## trigonal Mg2Zn4SeTe5 [P3m1]
PBEsol results
hole mass (harmonic mean over directions): 0.257 m_e

## monoclinic YInC3N6 [Cm]
PBEsol results
hole mass (harmonic mean over directions): 1.628 m_e
median energy of the optical transitions: 6.219 eV

## monoclinic C5H5ClIAs [P21/m]
r²SCAN+D3(BJ) results
remark: doubtful
hole mass (harmonic mean over directions): 3.482 m_e

## carbon dioxide phase III, at 6 gigapascals
r²SCAN+rVV10 results
hole mass (harmonic mean over directions): 1.973 m_e

## Cs2N3Cl [P4/mbm]
HSE06 results
remark: doubtful
hole mass (harmonic mean over directions): 2.777 m_e

## C2H4N2Te2 [P21/c], on the lattice of C2H4N2Se2
HSE06+D3 results
remark: doubtful
hole mass (harmonic mean over directions): 0.773 m_e

## α-oxygen, at 4.5 gigapascals
mBJ results
remark: doubtful
hole mass (harmonic mean over directions): 5.284 m_e

## trigonal GaAl5P5As [P3m1]
LDA results
hole mass (harmonic mean over directions): 0.355 m_e

## rhombohedral As (arsenic) [R-3m]
rev-vdW-DF2 results
hole mass (harmonic mean over directions): 0.814 m_e
measured: As (orthorhombic black-phosphorus type, Cmce): hole mass = 0.4 m_e (along c, 90 K, NanoARPES)

## monoclinic Mg3CdZn2Se6 [Cm]
r2SCAN results
hole mass (harmonic mean over directions): 0.521 m_e

## GeS2 [P42/nmc], at 2 GPa
r2SCAN results
hole mass (harmonic mean over directions): 1.119 m_e

## scheelite strontium tungstate, +1.5% shear, axes [001] and [100]
PBEsol results
remark: doubtful
hole mass (harmonic mean over directions): 2.404 m_e